formula; space group; case; method; remark; result; observed
Zr3V2C3N2; I4/mmm; -; MACE-MPA-0 (machine-learned potential); -; "Voigt–Reuss–Hill shear modulus 129.7 GPa; Hill Young's modulus EH 322.3 GPa; elastic stiffness c11 473.5 GPa; elastic stiffness c12 177.8 GPa; elastic stiffness c13 94.49 GPa; elastic stiffness c33 285.2 GPa"; -
Nb9Cu; Cmmm; -; GAM; -; atomic volume 18 Å³ per atom; -
BaPdS3; P63/mmc; -; r2SCAN; -; average electron effective mass 0.45 m0; -
PdS2O5; C2/c; +1.2% biaxial strain in the (010) plane; r²SCANh; -; computed bandgap 2.0 eV; -
BaZrNi2Sb2; R3m; -; SevenNet-0 (machine-learned potential); -; bulk modulus K 58 GPa; -
KNp2Se6; Immm; -; HSE06; -; computed bandgap 0.0 eV; -
Ni3AgCuGa3; Pmm2; -; LDA; -; average DOS within approximately ±0.2 eV of the Fermi level 0.491 states/eV per atom; -
Mo2NbSnS8; Amm2; -0.8% uniaxial strain along [001]; r²SCAN+D3(BJ); -; atomic volume 20 Å³ per atom; -
Sc3BiTe5Se; P21/m; -; LDA; doubtful: it includes the strain energy of another functional's geometry; formation enthalpy -1.0 eV atom⁻¹; -
Hf2Mo2C3; R-3m; -; r²SCAN+rVV10; -; atomic volume 13 Å³ per atom; -
C16H4Cl4N4; P-1; -; DD-PBE0; -; computed minimum direct energy gap 3.047 eV; -
bismuth germanate; I4/mmm; +4.5% uniaxial strain along [110]; HSE06+D3(BJ); -; computed bandgap 2.3 eV; unstrained Bi4Ge3O12 (eulytite, I-43d): band gap 4.1 eV (298 K, approximate value)
CsKCa2Sb2; P4mm; -; HSE06; -; formation enthalpy -0.9 eV atom⁻¹; -
C2F3N; P21/c; at 1.5 GPa; HSE06+D3(BJ); -; computed minimum direct energy gap 8.606 eV; -
Ba2Nb5O9; P4/mmm; -; HSE06; -; atomic volume 13 Å³ per atom; volume 13.29 Å³/atom (diffraction)
HfTiMo2O10; P-1; +0.8% uniaxial strain along [001]; PBEsol; -; computed minimum direct energy gap 2.288 eV; -
MnFeCo6; Cmmm; -; MEAM (force field); without LO-TO splitting; highest-frequency Γ mode without LO–TO splitting 276 cm^-1; -
MgSn2P2; Cmc21; -; PET-MAD-S 1.6 (machine-learned potential); -; atomic volume 25 Å³ per atom; -
BaMg2AgSi; I4mm; -; PBEsol; -; "lattice constant a 4.545 Å; c-axis lattice parameter 11.81 Å; density ρ 4.381 g/cc; mean nearest-neighbor separation 2.829 Å"; -
Au3I2ClBr6; C2/m; -; revTPSS; doubtful: it includes the strain energy of another functional's geometry; formation enthalpy 0.0 eV atom⁻¹; -
β-Cr2N; P-31m; -; r2SCAN; -; formation enthalpy -0.3 eV atom⁻¹; formation enthalpy -30.5 kcal/mol (298 K)
alpha-O; C2/m; -; LDA; -; average electron effective mass 2.67 m0; -
BaBiSbO6; P312; on the lattice of BaBiAsO6; PBEsol; -; bulk modulus K 117 GPa; -
NbIr; P4/mmm; -2% uniaxial strain along [001]; LDA; -; "average DOS within approximately ±0.2 eV of the Fermi level 0.801 states/eV per atom; average vF 6.160 10⁵ m/s; uniaxial stress σ (positive in tension) -6.730 GPa"; -
Ga4P3Bi; I-42m; -; PET-OMAD-S (machine-learned potential); -; "Voigt–Reuss–Hill shear modulus 37.33 GPa; Hill Young's modulus EH 94.42 GPa; elastic stiffness c11 101.9 GPa; elastic stiffness c12 49.42 GPa; elastic stiffness c13 50.22 GPa; elastic stiffness c33 98.33 GPa"; -
CoIn2; Fm-3m; -; r2SCAN; -; computed bandgap 0.0 eV; -
SbGaN2; P3m1; at 3 GPa; HSE06; -; computed bandgap 0.3 eV; -
TiCo6Al5; Cmmm; -; EAM (force field); without LO-TO splitting; highest-frequency Γ mode without LO–TO splitting 328 cm^-1; -
ZnPbSn2O6; R3; -; revTPSS; -; average electron effective mass 0.44 m0; -
CaCrOF4; Fdd2; -; PBE+U; -; formation enthalpy -3.1 eV atom⁻¹; -
Mg3Zn2Se2Te3; Imm2; -; MACE-MPA-0 (machine-learned potential); -; atomic volume 30 Å³ per atom; -
Fe5PdNi6; Immm; -; PBEsol; -; "density ρ 9.171 g/cc; mean nearest-neighbor separation 2.457 Å; lattice constant a 3.526 Å; b-axis lattice constant 7.120 Å; c-axis lattice parameter 10.64 Å; mean distance between the palladium site and the 12 closest atoms 2.545 Å"; -